Calculated properties

Compound, Symmetry, System, Method, Remark, Result, measured
orthorhombic WRuRhPt, "Pmmm, orthorhombic", in the unit cell of NbRuRhPt, r2SCAN-L, -, density of electronic states g(E) within roughly 0.2 eV on either side of the Fermi level 0.863 states/eV per atom; average Fermi velocity 3.448 10⁵ m/s, -
rhombohedral Sc4GaAl3N8, "R3m, rhombohedral", in the unit cell of Sc4InAl3N8, PBEsol, -, computed energy gap 0.3 eV, -
rhombohedral Mg2Pb3S5, "R-3m, rhombohedral", [1-100] axis strained uniaxially by -1%, r²SCAN, -, lowest optical-branch frequency at the BZ center (negative for an imaginary mode) 36.81 cm-1, -
AgCuAl2, Pmmm, -, GAM, -, lowest optical-branch frequency at the BZ center (negative for an imaginary mode) 65.87 cm-1, -
orthorhombic AlBNP, "Pmm2, orthorhombic", -1% (010) biaxial strain, r²SCAN, -, density of electronic states g(E) within roughly 0.2 eV on either side of the Fermi level 0.146 states/eV per atom; E(ε) − E(0) 1.674 meV atom⁻¹; mean in-plane stress (negative in compression) -2.488 GPa, -
orthorhombic SrCuO2, -, P = 5 GPa, r²SCAN, without LO-TO splitting, top zone-centre optical mode 594 cm-1, "SrCuO2 (Cmcm) at ambient pressure: highest zone-centre phonon = 580 cm⁻¹ (single crystal, polarized far-infrared reflectivity fit)"
rhombohedral H3OCl, "R3m, rhombohedral", -, MS2, doubtful: it includes the strain energy of another functional's geometry, enthalpy of formation -0.8 eV per atom, -
hexagonal Ba2InAuAs2, "P-6m2, hexagonal", -, r²SCAN, -, density of electronic states g(E) within roughly 0.2 eV on either side of the Fermi level 0.541 states/eV per atom, -
Sn2Pb2SSe3, R3m, -, MACE-MPA-0 (machine-learned potential), -, Hill shear modulus 18.22 GPa; Young's modulus (Voigt–Reuss–Hill average) 48.18 GPa; C11 68.96 GPa; C12 31.01 GPa; C13 36.91 GPa; C33 58.76 GPa, -
Ba2ZnTe2F2, P-4m2, +1.12% shear strain between [001] and [100], AK13, -, mean electronic dielectric constant ε_∞ 4.787; n_∞ (orientational average) 2.188, -
hexagonal CaIrP, "P-6m2, hexagonal", -, HSE06, -, computed energy gap 0.0 eV, -
TiNb2Ni3, P4/mmm, -, r²SCAN, -, a-axis lattice constant 2.744 Å; unit cell dimension c 10.95 Å; mass density 8.257 g/cc; average distance from each atom to its closest neighbor 2.633 Å; Ni–neighbour distance averaged over the 14 closest atoms 2.828 Å, -